Simulation summary

DFT-r2SCAN predicts that Ba7In3O2 [Cmmm] has an E_f of -1.26 eV/atom. DFT-r2SCAN gives Sc2HfTiP4 [P2/m] an elastic constant C11 of 223 GPa, an elastic constant C12 of 60.2 GPa, an elastic constant C13 of 82.2 GPa, an elastic constant C22 of 224 GPa, an elastic constant C23 of 82.4 GPa and an elastic constant C33 of 203 GPa. DFT-r2SCAN predicts that SrBi6V4O20 [P-1] has a CBM effective mass of 3.30 mₑ. DFT-HSE06 gives NiAs-type NiTe [P6_3/mmc] a maximum magnitude of the atomic-sphere moment μ(Ni) of 1.09 μ_B. DFT-r2SCAN gives PtAu3In2 [C2/m] a bulk resistivity times mean free path along the axis where the product is largest of 17.5 ×10⁻¹⁶ Ω m². DFT-r2SCAN predicts that PuSeF [P2_1/m] has a max. atomic-sphere spin moment m_s of 4.49 μ_B. When Pb3MgNb2O9 (alloy, Pm-3m) is measured, the band gap is 3.41 eV (spectroscopic ellipsometry). DFT-r2SCAN gives Pb3MgNb2O9 [Cm] a calculated smallest direct gap of 3.00 eV and a calculated band gap including spin-orbit coupling of 2.65 eV. DFT-r2SCAN gives CaAl12 [I4/mmm] a bulk resistivity times mean free path along the axis where the product is largest of 9.35 ×10⁻¹⁶ Ω m². DFT-r2SCAN predicts that Ba2NiSn6 [P-3m1] has a shortest Ni–Sn distance of 2.59 Å and a shortest Ba–Sn distance of 3.65 Å. r²SCAN + spin-orbit coupling predicts that Sr2PtBr8 [C2/m] has a spin splitting of the valence band of 0.00 meV, a linear-in-k valence-band spin-splitting parameter of 0.00 eV Å, a conduction-band spin splitting of 0.00 meV and a k-linear conduction-band spin-splitting coefficient of 0.00 eV Å. r²SCAN+U shifted to the HSE06 gap gives CsCeMo2O8 [P-3m1] a lowest photon energy with direct absorption coefficient α_dir ≥ 1 μm⁻¹ of 6.25 eV, a calculated blueshift of the absorption onset from the bandgap of 3.27 eV, a lowest photon energy with direct absorption coefficient α_dir ≥ 10 μm⁻¹ of 6.38 eV, a direct contribution to the absorption coefficient at 589 nm of 0.00 per μm and an ideal solar cell efficiency for a 0.5 μm thick absorber with direct absorption only of 0.5 %. DFT-r2SCAN predicts that Ba2ScRuO6 [Fm-3m] has a per-atom electron population of the occupied O(2p) states of 5.1 and a band center ε_2p − E_VBM of occupied O states of -2.67 eV. DFT-r2SCAN gives Y3RhGa5 [P-62m] a calculated electronic band gap of 0.00 eV. DFT-r2SCAN predicts that Ca8Mg2Au [C2/m] has a Fermi-level density of states of 1.08 per eV per atom. r²SCAN+rVV10 predicts that Fr2SiS4 [C2/m] has a volume per atom of 32.3 A^3/atom. DFT-r2SCAN gives ZrAl2Si [I-4m2] (remark: metallic, and in good metals electrons carry most of the heat) an electronic thermal conductivity from the Wiedemann–Franz law at room temperature of 22 W m⁻¹ K⁻¹, a K/G of 1.28, a v_l of 7.37 km/s, a transverse speed of sound of 4.55 km/s, a v_m of 5.02 km/s, a Debye characteristic temperature of 588 K and a minimum lattice thermal conductivity of 1.4 W m⁻¹ K⁻¹. DFT-r2SCAN predicts that LuB4 [P4/mbm] has an ε_2^inter(0.5 eV) of 49, an ε_2^inter(0.75 eV) of 45, an ε_2^inter(1 eV) of 27, an ε_2^inter(1.25 eV) of 16, an ε_2^inter(1.5 eV) of 10 and an ε_2^inter(2 eV) of 7.0. r²SCAN shifted to the HSE06 gap gives RbH2PO3 [P2_1/c] a lowest photon energy with direct absorption coefficient α_dir ≥ 1 μm⁻¹ of 8.17 eV, a calculated blueshift of the absorption onset from the bandgap of 0.06 eV, a lowest photon energy with direct absorption coefficient α_dir ≥ 10 μm⁻¹ of 8.32 eV, a direct contribution to the absorption coefficient at 589 nm of 0.00 per μm and an ideal solar cell efficiency for a 0.5 μm thick absorber with direct absorption only of 0.0 %. r²SCAN+U gives Sr2MnTiO5 [Ima2] an electron DOS effective mass of 1.9 mₑ, an effective DOS N_c (T = 300 K) of 6.3e+19 cm⁻³, an energy of the next same-spin conduction band above the lowest conduction band of 0.76 eV, a hole effective mass of 7.1 mₑ, a valence-band density-of-states effective mass of 8.7 mₑ and an effective valence band density of states (300 K) of 6.4e+20 cm⁻³. DFT-r2SCAN gives FrGaGe [P-6m2] a Ga 4s PDOS at E_F (states/eV/Ga atom) of 0.00, a Ga 4p PDOS at E_F (states/eV/Ga atom) of 0.012, a Ge 4s PDOS at E_F (states/eV/Ge atom) of 0.00 and a Ge 4p PDOS at E_F (states/eV/Ge atom) of 0.031. r²SCAN+rVV10 shifted to the HSE06 gap gives Na3Pm2TmSe6 [C2/m] a RI (λ = 589 nm, ⊥ ab plane) of 2.42, an index of refraction along b at a wavelength of 589 nm of 2.61 and an index of refraction along a at a wavelength of 589 nm of 2.61. DFT-r2SCAN predicts that orthorhombic Ag8SnSe6 has an electric field gradient V_zz at Sn of 2.88 ×10²¹ V/m² and an EFG asymmetry parameter η at the Sn site of 0.03. DFT-r2SCAN predicts that ZrRuAl3 [Pm-3m] has a CIELAB lightness L* of 75, a colour parameter a* of 5, a b* value of -1 and a chroma C* of 5. DFT-r2SCAN predicts that Sc3Zr2N4 [R-3m] has a G of 91.2 GPa, an elastic modulus of 232 GPa, a Poisson's ratio σ of 0.27, a mass per unit volume of 5.23 g/cc, a hydrostatic bulk modulus of 169 GPa and a universal anisotropy factor A_U of 1.6.